Computed values

| compound | symmetry | system | functional | remark | result | expt. |
|---|---|---|---|---|---|---|
| MoPt | P4/mmm | - | DFT (r2SCAN) | without LO-TO splitting | highest optical phonon frequency at Γ 187 cm^-1 | - |
| cubic perovskite PbSnO₃ | No. 221 | - | DFT (PBE) | - | cell volume per atom 14 Å^3/atom | PbSnO3 (Fd-3m): volume = 15.39 Å³/atom (diffraction) |
| SiH | No. 164 | -1% biaxial strain in the (0001) plane | rev-vdW-DF2 | - | cell volume per atom 16 Å^3/atom | unstrained SiH (P-3m1): volume = 17.15 Å³/atom (diffraction) |
| SiSn | P63mc | - | MACE-MPA-0 (machine-learned potential) | - | shear modulus (VRH average) 26.74 GPa; modulus of elasticity (Hill average) 70.71 GPa; C11 101.1 GPa; C12 52.46 GPa; C13 42.83 GPa; C33 117.7 GPa | - |
| CaCu₂O₂ | No. 141 | - | DFT (r2SCAN) | - | calculated direct gap E_g,dir 1.826 eV | - |
| CuCrSO₅ | No. 12 | - | PBE+U | - | length of lattice vector a 9.779 Å; lattice parameter b 6.346 Å; c-axis lattice parameter 7.549 Å; angle between the a and c axes of the conventional cell 120.5 deg | - |
| Pd3Pt3GeSi2 | P-6 | - | DFT (PBEsol) | - | volumetric mass density 13.19 g/cm^3; average nearest-neighbor distance 2.470 Å; length of lattice vector a 6.486 Å; c-axis lattice parameter 3.570 Å; Pt-site bond length averaged over the 4 nearest neighbours 2.446 Å | - |
| TiPtS₄ | No. 12 | on the lattice of ZrPtS4 | hybrid DFT (HSE06) | - | calculated direct gap E_g,dir 1.451 eV | - |
| LaRu₃Si₂ | No. 191 | - | DFT-LDA | - | near-Fermi-level density of states (DOS, window half-width ≈ 0.2 eV) 0.912 states/eV per atom | - |
| In₂TeS | No. 69 | +1.6% biaxial strain in the (001) plane | DFT (PBEsol) | - | cell volume per atom 28 Å^3/atom | - |
| Cd₂SeTe | No. 156 | - | DFT (PBEsol) | - | cell volume per atom 31 Å^3/atom | - |
| NdOBr | No. 67 | +1.5% uniaxial strain along [100] | DFT (r2SCAN) | - | net spin moment 0.0 μ_B/atom | - |
| CsHSO₄ | No. 14 | -1% biaxial strain in the (100) plane | DFT (PBE) | - | cell volume per atom 17 Å^3/atom | unstrained CsHSO4 (P21/c): volume = 16.34 Å³/atom (diffraction) |
| CdZnS₂ | No. 156 | +1.2% biaxial strain in the (0001) plane | PET-OMat-S+D3(BJ) (machine-learned potential) | - | cell volume per atom 23 Å^3/atom | - |
| Zr₂SiGe₃N₈ | No. 8 | - | DFT (PBEsol) | - | cell volume per atom 11 Å^3/atom | - |
| CaTa₂O₆ | No. 225 | - | PBE+U | - | cell volume per atom 14 Å^3/atom | CaTa2O6 (Pnma): volume = 12.41 Å³/atom (diffraction) |